Crystal & Symmetry & System & measured & Method & Remark & Result \\
\hline
trigonal HgSiNAs & P3m1, trigonal & at the lattice parameters of HgSiNP & - & DFT-PBE & - & mean nearest-neighbor separation 1.997 angstrom; mean bond length between the As site and its 4 nearest neighbours 2.407 angstrom \\
B5P2As2Sb & Imm2 & - & - & SevenNet-l3i5+D3(BJ) (machine-learned potential) & without LO-TO splitting & maximum zone-center phonon frequency (no LO-TO splitting) 715 cm-1 \\
cubic Rb2TaCl6 & Fm-3m, cubic & - & - & DFT-r2SCAN & without LO-TO splitting & maximum zone-center phonon frequency (no LO-TO splitting) 345 cm-1 \\
trigonal ordered In0.5Al0.5N & P3m1, trigonal & +1.5% [1-100] uniaxial strain & - & DFT-PBEsol & - & lowest zone-center optical phonon frequency (negative if imaginary) 142.7 cm-1 \\
Mg2Hg2S3Se & P3m1 & - & - & DFT-PBE & doubtful: the gap is so narrow that the bands may be inverted & orientationally averaged effective hole mass (harmonic average) 0.192 m0 \\
Mg2GeSe6S & - & sheet & - & DFT-PBE & - & calculated minimum direct band gap 1.483 eV \\
orthorhombic Cd3Pb5O8 & Imm2, orthorhombic & - & - & MACE-MPA-0 (machine-learned potential) & doubtful: it includes the strain energy of another functional's geometry & E_form -1.1 eV per atom \\
tetragonal ZrOS & P4/nmm & -3.6% biaxial strain in the (110) plane & unstrained ZrOS (P213): volume = 15.40 Å³/atom (diffraction) & DFT-PBEsol & - & V/N 13 Å³/atom \\
Ta2Re2SeTe7 & P3m1 & at 1.5 GPa & - & r²SCAN+rVV10 & - & V/N 25 Å³/atom \\
orthorhombic TiTa2Si6 & C222, orthorhombic & -3% [010] uniaxial strain & - & DFT-PBE & - & calculated energy gap 0.0 eV \\
cubic LaAlO3 & Pm-3m, cubic & (001)-plane biaxial strain: +0.75% & - & DFT (LDA) & - & lowest zone-center optical phonon frequency (negative if imaginary) 152.0 cm-1 \\
hexagonal ordered In0.5Al0.5Sn2P & P-6m2, hexagonal & - & - & DFT-r2SCAN & doubtful & density of states at the Fermi energy 0.461 states/eV per atom \\
cubic MgO & F-43m, cubic & - & - & rVV10 & - & energy relative to wurtzite 32.22 meV/atom \\
ottemannite Sn2S3 & - & (010)-plane biaxial strain: +1% & - & rVV10 & - & orientationally averaged effective hole mass (harmonic average) 0.750 m0; energy difference ΔE with respect to the unstrained lattice 0.748 meV/atom; mean in-plane normal stress in the tension-positive convention 0.477 GPa \\
tetragonal Ba2SrHf3O9 & P4/mmm, tetragonal & - & - & SevenNet-l3i5 (machine-learned potential) & - & compression modulus 160 GPa \\
orthorhombic Ag2CuSn & Pmm2, orthorhombic & -1% [001] uniaxial strain & - & DFT-PBEsol & - & density of states N(E) averaged over approximately E_F ± 0.2 eV 0.261 states/eV per atom; energy difference ΔE with respect to the unstrained lattice 0.407 meV/atom; axial stress under uniaxial loading (tensile positive) -0.721 GPa \\
tetragonal Pd2PtNi5 & P4/mmm, tetragonal & at the lattice parameters of Mn2PtNi5 & - & DFT-PBEsol & - & density of states N(E) averaged over approximately E_F ± 0.2 eV 1.515 states/eV per atom; spin polarization near the Fermi level -67.91 %; maximum local spin moment 0.734 μB \\
HfS2 & - & two-dimensional crystal, +1.5% in-plane uniaxial strain perpendicular to the shortest lattice vector & - & DFT-PBEsol & - & EA 5.2 eV \\
monoclinic IrPt2NiSi4 & Pm, monoclinic & +1.5% equibiaxial strain in (100), other strain components zero & - & DFT-PBE & - & mean nearest-neighbor separation 2.414 angstrom; smallest first-neighbour distance of silicon 2.382 angstrom; longest Si–X distance (X = first-shell neighbor) 2.831 angstrom \\
cubic ordered Mg0.75Cd0.25O & Pm-3m, cubic & (001)-plane biaxial strain: -1% & - & PET-OMAD-S (machine-learned potential) & - & V/N 10 Å³/atom \\
monoclinic ordered InP0.5As0.5 & Pm, monoclinic & (001)-plane biaxial strain: +1% & - & GFN1-xTB (tight binding) & - & V/N 28 Å³/atom \\
rhombohedral ordered ZnSn0.5Ge0.5O3 & R3, rhombohedral & - & - & DFT-PBE & - & m_e* 0.20 m0 \\
ScGaSb2 & R-3m & - & - & PW91 & - & density of states N(E) averaged over approximately E_F ± 0.2 eV 0.657 states/eV per atom; mean magnitude of the group velocity on the Fermi surface 5.597 10⁵ m/s \\
orthorhombic AlB3As4 & Imm2, orthorhombic & under an applied pressure of 3 GPa & - & r²SCAN+D3(BJ) & - & unit-cell edge length a 3.480 angstrom; b-axis length 24.33 angstrom; unit-cell edge length c 5.774 angstrom; theoretical density 4.880 g/cm³; mean nearest-neighbor separation 2.067 angstrom; smallest first-neighbour distance of arsenic 1.894 angstrom \\
tetragonal ZrNbN2 & P4/mmm, tetragonal & (001)-plane biaxial strain: -4.5% & - & DFT-PBEsol & - & unit-cell edge length a 3.010 angstrom; unit-cell edge length c 4.534 angstrom; theoretical density 8.578 g/cm³; mean nearest-neighbor separation 2.128 angstrom; smallest first-neighbour distance of niobium 2.128 angstrom; longest Nb–X distance (X = first-shell neighbor) 2.267 angstrom \\
trigonal ordered Hf0.5Ti0.5TaNbC3 & P3m1, trigonal & +2.4% [0001] uniaxial strain & - & DFT (LDA) & - & V/N 11 Å³/atom \\
cubic BaTiO3 & Pm-3m, cubic & at the lattice parameters of BaTaO3 & unstrained BaTiO3 (P4mm): shear modulus = 38 GPa (ceramic, 298 K, about 99% dense, ultrasonic); unstrained BaTiO3 (cubic, Pm-3m): Young's modulus = 120 GPa (ceramic, above Tc), C11 = 214 GPa, C12 = 140 GPa, C44 = 108 GPa (single crystal, paraelectric phase) & BLYP & - & G_VRH 77.15 GPa; polycrystalline Young's modulus (Hill) 186.5 GPa; C11 177.7 GPa; C12 71.31 GPa; C44 98.96 GPa \\
monoclinic ordered AlP0.5As0.5 & Cm, monoclinic & - & - & DFT-PBE & - & orientationally averaged effective hole mass (harmonic average) 0.328 m0; G_VRH 43.37 GPa; polycrystalline Young's modulus (Hill) 109.0 GPa; ν (Hill average) 0.257; empirically estimated Vickers hardness 6.549 GPa \\
orthorhombic FeCoPdNi & Pmmm, orthorhombic & +3% equibiaxial strain in (100), other strain components zero & unstrained Fe0.25Co0.25Ni0.25Pd0.25 (alloy, Fm-3m): saturation moment per atom = 1.478 μB (magnetization isotherm at 50 K) & DFT-r2SCAN & - & total magnetic moment per atom 1.5 μ_B/atom \\
rhombohedral Ga2B3N4P & R3m, rhombohedral & - & - & PBE+D3(BJ) & - & unit-cell edge length a 2.689 angstrom; unit-cell edge length c 43.77 angstrom; theoretical density 4.706 g/cm³; mean nearest-neighbor separation 1.706 angstrom \\
tetragonal ordered Rb0.5K0.5Br0.5I0.5 & P4/mmm, tetragonal & - & - & DFT-PBE & - & unit-cell edge length a 5.011 angstrom; unit-cell edge length c 7.210 angstrom; theoretical density 3.039 g/cm³; mean nearest-neighbor separation 3.543 angstrom; smallest first-neighbour distance of bromine 3.543 angstrom; longest Br–X distance (X = first-shell neighbor) 3.605 angstrom \\
monoclinic ordered Hf0.5Zr0.5O2 & Pc, monoclinic & -1.5% equibiaxial strain in (001), other strain components zero & - & DFT-PBEsol & doubtful & m_e* 1.90 m0 \\